Simulation summary

Calculations on a (100)-oriented surface of Ca1 N1 O2 Ta1 [I4/mcm, #140] (5.4 Å slab) with GGA-PBEsol yield an EA of 2.66 eV.
Calculations on a neutral Sn antisite on the As site in As3 Sn3 Y10 [P-62m, #189] (32-atom supercell, elemental reference states) with HSE (remark: doubtful: it includes the strain energy of another functional's geometry) yield a formation energy of 0.78 eV.
With GGA-PBEsol, we obtain for a substitutional W impurity at the Mo site in Chevrel-phase Mo3Se4 (1 of 12 replaced) a substitution energy of 0.42 eV.
Calculations on Cu2 Rb2 S4 Ti1 [P4_2/mcm, #132] with PBEsol+DMFT yield a long-time d-shell moment in the paramagnet (maximum over sites) of 0.000 μ_B and a largest equal-time local magnetic moment of any d shell of 1.475 μ_B.
Calculations on a (11-20)-oriented surface of Co4 Cu1 Ni1 [P3m1, #156] (4.9 Å slab) with HSE (remark: doubtful: the run may have ended in a false, metastable or unconverged electronic or spin state) yield a workfunction of 4.40 eV.
Calculations on a (010)-oriented surface of ordered Sn0.25Ge0.75Se0.75Te0.25 [Cm, #8] (10.1 Å slab) with rSCAN yield an ionisation energy of 5.03 eV.
In the lab, Ca2SnO4 (Pbam) shows a band gap of 5.05 eV. With DFT-LDA, we obtain for Ca2SnO4 [Pbam] a calculated widest gap in the density of states around EF of 2.769 eV and a calculated gap between the highest occupied and lowest unoccupied levels of 2.769 eV.
In the lab, YTiO3 (Pnma) shows an ordered moment of 0.753 μB (for Ti, 2 K, neutron powder diffraction). Calculations on GdFeO3-type YTiO3 with r²SCAN yield a density of states within about 0.4 eV of the Fermi energy of 0.195 states/eV per atom, a spin polarization around the Fermi energy of 98.58 % and a maximum local spin moment of 0.713 μ_B.